Calculated properties

DFT-PBEsol predicts that cubic NiZrF<sub>6</sub> (Fm-3m) (+1.5% biaxial strain in the (001) plane, other dimensions held) has a net moment of 0.25 μB/atom.

MACE-MPA-0+D3(BJ) (machine-learned potential) gives HfSnPt2Se8 (P2/m) (-2.4% uniaxial strain along [100]) an energy relative to the unstrained cell of 2.934 meV/atom and a uniaxial stress, positive in tension of -1.689 GPa.

optB88-vdW gives InBiS3 (Cmc21) a mean electron mass of 0.35 m_e.

DFT-r2SCAN predicts that MnSnF6 (Fm-3m) (remark: not the ground state) has a net moment of 0.62 μB/atom.

DFT-r2SCAN gives marcasite FeS<sub>2</sub> (Pnnm) (+1.5% biaxial strain in the (001) plane) a lowest optical phonon at the zone centre (negative if imaginary) of 207.4 cm⁻¹, a mean lattice thermal conductivity at 300 K of 44.88 W/(m K) and a mean lattice thermal conductivity at 300 K with a single isotope of each element of 48.31 W/(m K). As measured, unstrained FeS2 (Pa-3) has a thermal conductivity of 48 W/(m K) (300 K, steady-state longitudinal heat flow).

DFT-HSE06 gives monoclinic Cd<sub>3</sub>Ga<sub>3</sub>Bi<sub>3</sub>SeS<sub>2</sub> (Cm) a density of states within about 0.4 eV of the Fermi level of 0.037 states/eV per atom.

DFT-r2SCAN predicts that monoclinic MgHg<sub>2</sub>Be<sub>3</sub>S<sub>6</sub> (Cm) has a density of 4.702 g/cm³, a mean distance to the nearest neighbour of 2.204 Å, a lattice constant a of 19.74 Å, a lattice constant b of 3.690 Å, a lattice constant c of 6.253 Å and a β of the conventional cell of 90.19 °.

DFT-PBEsol predicts that Sn2GePb5 (Pm) (remark: without LO-TO splitting) has a top optical phonon of 168 cm-1.

PBEsol+SOC gives orthorhombic AgNiIn<sub>2</sub>Bi<sub>2</sub> (F222) a density of states within about 0.2 eV of the Fermi level of 0.479 states/eV per atom.

DFT-r2SCAN gives trigonal NaLiBe<sub>2</sub>As<sub>2</sub> (P-3m1) an elastic constant C13 of 9.74 GPa, an elastic constant C33 of 52.97 GPa, an elastic constant C44 of 19.78 GPa, a Poisson's ratio (Hill average) of 0.194, a longitudinal speed of sound in a polycrystal of 5.588 km/s and a transverse speed of sound in a polycrystal of 3.443 km/s.

DFT-r2SCAN predicts that trigonal K<sub>2</sub>ZnSnBi<sub>2</sub> (P3m1) has a calculated band gap of 0.00 eV.

DFT-PBEsol gives rhombohedral NbCr<sub>2</sub>C<sub>2</sub> (R-3m) (+1.5% uniaxial strain along [1-100], other dimensions held) (remark: without LO-TO splitting) a top optical phonon of 621 cm-1.

MACE-MPA-0 (machine-learned potential) gives Ta2NbNi (P4/mmm) a shear modulus (Hill average) of 43.71 GPa, a Young's modulus (Hill average) of 122.2 GPa, an elastic constant C11 of 269.4 GPa, an elastic constant C12 of 188.1 GPa, an elastic constant C13 of 155.9 GPa and an elastic constant C33 of 255.7 GPa.

rVV10 predicts that trigonal Pt<sub>3</sub>SSe<sub>2</sub>Te<sub>3</sub> (P3m1) (+2% uniaxial strain along [1-100]) has a volume of 23.7 Å³/atom.

HSE12 predicts that InAl2N3 (P-3m1) (+1.6% uniaxial strain along [11-20], other dimensions held) has a calculated smallest direct gap of 4.420 eV.

PET-MAD-S 1.6 (machine-learned potential) predicts that tetragonal VIr<sub>3</sub>Al<sub>2</sub> (P4/mmm) has a highest zone-centre vibration of the computed cell of 405.5 cm⁻¹.

TPSS gives cubic YScZnIn (F-43m) a volume of 22.3 Å³/atom.

DFT-HSE06 predicts that antifluorite Mg<sub>2</sub>Si (-1% biaxial strain in the (111) plane) has a calculated band gap of 0.52 eV. Measurements on unstrained Mg2Si (antifluorite, Fm-3m) find a band gap of 0.77 eV (0 K, indirect).

DFT-HSE06 predicts that orthorhombic Ag<sub>3</sub>Cu<sub>2</sub> (Fmmm) has a calculated band gap of 0.00 eV.

rVV10 predicts that orthorhombic LuScS<sub>2</sub>BrCl (Pmm2) has a mean electron mass of 1.59 m_e.

PET-MAD-S 1.6 (machine-learned potential) predicts that rhombohedral PdPtCl<sub>6</sub> (R-3) has a volume of 21.3 Å³/atom.

DFT-PBEsol predicts that monoclinic Cs<sub>2</sub>Ga<sub>2</sub>As<sub>2</sub>O (C2/m) has an energy of formation of -0.86 eV/atom.

DFT-HSE06 gives Ti2CuIn (P4/mmm) a calculated band gap of 0.00 eV.

DFT-PBEsol gives rhombohedral RbNaBr<sub>2</sub> (R-3m) a lowest optical phonon at the zone centre (negative if imaginary) of 68.70 cm⁻¹, a mean electronic relative permittivity of 2.783, a long-wavelength refractive index (mean over directions) of 1.668 and a birefringence (extraordinary less ordinary index) of 0.014.

PET-OMAD-S (machine-learned potential) predicts that monoclinic GaAl<sub>3</sub>Sb<sub>4</sub> (Cm) has a bulk modulus of 50 GPa.

DFT-r2SCAN gives monoclinic Ca<sub>5</sub>AsP<sub>7</sub> (Cm) a volume of 22.8 Å³/atom.

LDA (VWN) gives tetragonal K<sub>2</sub>SCl<sub>4</sub> (I4/mmm) (remark: doubtful) a mean electron mass of 0.82 m_e.

rVV10 predicts that InSbTe4 (C2/m) has a density of states within about 0.2 eV of the Fermi level of 0.580 states/eV per atom.

DFT-r2SCAN gives Sc2SrSnO6 (R3) a calculated smallest direct gap of 4.069 eV.

rSCAN predicts that orthorhombic LiFeF<sub>4</sub> (Cmmm) has a largest spin moment on one atom of 4.224 μB.

DFT-HSE06 gives monoclinic InAu<sub>2</sub>Sb (Pm) (+0.75% uniaxial strain along [010]) (remark: doubtful: it relaxed to a cell whose proportions differ from the given one's by over 8%) a volume of 22.0 Å³/atom.

DFT-r2SCAN gives MoNi5 (Cmmm) an energy of formation of 0.01 eV/atom.